DFT results

r2SCAN gives LiNbO3 [C2/m] a V/N of 12 Å3/atom. As measured, LiNbO3 (R3c) has a volume of 10.62 Å³/atom (293 K, diffraction).
r2SCAN gives cubic ScAu$_2$Al intermetallic [Fm-3m, no. 225] a formation energy per atom of -0.7 eV/atom.